formula & space group & case & experiment & theory & remark & result \\
\hline
LiGaSe$_{2}$ & #115 & ordered Pm structure with 67% unlike-atom pairs & LiGaSe2 (Pna21): density 4.24 g/cm³ (single crystal, calculated from X-ray cell) & GGA-PBEsol & - & mass density 4.234 g/cc; mean nearest-neighbour distance 2.451 Å \\
OsSbSe & #14 & under biaxial strain of +1.6% in the (001) plane & unstrained OsSbSe (arsenopyrite type, P21/c): density 10.89 g/cm³ (298 K, X-ray density) & GGA-PBEsol & - & a-axis lattice constant 6.471 Å; b lattice parameter 6.395 Å; length of lattice vector c 6.384 Å; mass density 10.73 g/cc; mean nearest-neighbour distance 2.523 Å; minimum distance from Se to its nearest neighbors 2.461 Å \\
MnRh$_{2}$Lu & #225 & lattice fixed to that of MnRh$_{2}$Ti & - & GGA-PBE & - & calculated E$_{gap}$ 0.00 eV \\
Si2GeO6 & C222 & +2% uniaxial strain along [100] & - & PBEsol+D3 & - & average volume per atom 14.6 Å³ per atom \\
WIrO$_{4}$ & #65 & - & - & PW91 & without LO-TO splitting & highest Γ-point phonon frequency 724 cm^-1 \\
KYPt$_{2}$As$_{2}$ & #25 & - & - & PET-MAD-S 1.6 (machine-learned potential) & - & lowest q = 0 optical phonon frequency ν$_{opt}$ (minus sign if imaginary) 43.48 cm^-1 \\
LiCo$_{6}$B$_{4}$ & #187 & lattice fixed to that of LiCo$_{6}$P$_{4}$ & - & GGA-PBEsol & doubtful: a control may not isolate what it is meant to, or may not be quite as described & net magnetic moment μ 0.42 Bohr magnetons per atom \\
TaWMoP$_{3}$ & #146 & - & - & SevenNet-0 (machine-learned potential) & - & G$_{VRH}$ 64.75 GPa; Young's modulus (Voigt–Reuss–Hill average) 176.6 GPa; second-order elastic constant C$_{11}$ 254.7 GPa; second-order elastic constant C$_{12}$ 158.3 GPa; second-order elastic constant C$_{13}$ 208.1 GPa; second-order elastic constant C$_{33}$ 368.5 GPa \\
ZrNiGe$_{2}$ & #71 & - & - & GGA-PBE & - & density of electronic states g(E) within roughly 0.2 eV on either side of the Fermi level 0.563 states/eV per atom; mean Fermi velocity ⟨v$_{F}$⟩ 4.168 10⁵ m/s \\
ScVFe4 & P-3m1 & - & - & GGA-PBE & - & a-axis lattice constant 4.786 Å; length of lattice vector c 7.827 Å \\
TiC & #156 & - & TiC (Fm-3m): volume 10.13 Å³/atom (diffraction) & DFT-LDA & - & average volume per atom 10.7 Å³ per atom \\
ordered PdGe$_{0.5}$Si$_{0.5}$ & #11 & - & - & GGA-PBE & - & density of electronic states g(E) within roughly 0.2 eV on either side of the Fermi level 0.294 states/eV per atom \\